PET-OMat-S (machine-learned potential) run on CoNi₂GeSi₂ (Pm, No. 6), (001) in-plane biaxial strain of -1.5% finished: volume = 12 A^3/atom
GFN1-xTB (tight binding) run on wurtzite InN (P63mc) finished: volume = 17 A^3/atom; vs measured: volume 15.39 Å³/atom (diffraction)
DFT-PBEsol run on ordered Hf₀.₂₅Ti₀.₇₅Si₀.₅Ge₀.₅ (Pm, No. 6), +2% uniaxial deformation along [100] finished: volume = 16 A^3/atom
Stillinger-Weber (force field) run on Zn₆SeTe₅ (P3m1, No. 156), +2% uniaxial deformation along [11̄00] finished: volume = 28 A^3/atom
DFT-PBE run on Ti₄Al₂CN (P3̄m1, No. 164) finished: volume = 14 A^3/atom
DFT-PBE run on SrAg2Ga (R-3m) finished: volume = 25 A^3/atom
DFT-PBE run on rock-salt ScSe, +1.6% uniaxial deformation along [111] finished: volume = 21 A^3/atom; vs measured: unstrained ScSe (Fm-3m): volume 20.09 Å³/atom (diffraction)
DFT-PBE run on hexagonal WSi2 (P6422) finished: volume = 14 A^3/atom; vs measured: WSi2 (I4/mmm): volume 13.48 Å³/atom (diffraction)
DFT-r2SCAN run on δ-Ni2Al3 (P-3m1) finished: volume = 14 A^3/atom
DFT-PBE run on ordered Ge₀.₅Sn₀.₅C (R3m, No. 160), +0.8% uniaxial deformation along [0001] finished: volume = 15 A^3/atom
DFT-r2SCAN run on NaCl-type LiI, under 3 GPa finished: volume = 25 A^3/atom; vs measured: LiI (Fm-3m) at ambient pressure: volume 27.00 Å³/atom (diffraction)
PET-OMat-S (machine-learned potential) run on PtCuSn₂ (P3̄m1, No. 164), (0001) in-plane biaxial strain of +2% finished: volume = 21 A^3/atom